How well do first-principles methods describe tetragonal CsN3 (I4/mcm)?

Formation energy: calculated: the RPA on formation and cohesion (on PBE's orbitals) -0.03 eV/atom; the RPA on formation and cohesion (on PBEsol's orbitals) -0.02 eV/atom; r²SCAN -0.192 eV/atom; vdW-DF-cx -0.456 eV/atom; the RPA on formation and cohesion (on r2SCAN's orbitals) -0.03 eV/atom; HSE06 -0.062 eV/atom; PBEsol -0.224 eV/atom; r2SCAN+rVV10 -0.251 eV/atom; PET-MAD-S 1.6 (machine-learned potential) -0.252 eV/atom; r2SCANh -0.159 eV/atom; r2SCAN+D3(BJ)-ATM -0.232 eV/atom | lab: -4.7 kcal/mol, or -0.051 eV/atom (formation enthalpy, 298 K)
Lattice constant c: calculated: r²SCAN 8.087 Å | lab: 8.091 Å (diffraction)
Lattice constant a: calculated: r²SCAN 6.571 Å | lab: 6.545 Å (295 K, synchrotron powder XRD); 6.541 Å (X-ray diffraction); 6.541 Å (diffraction)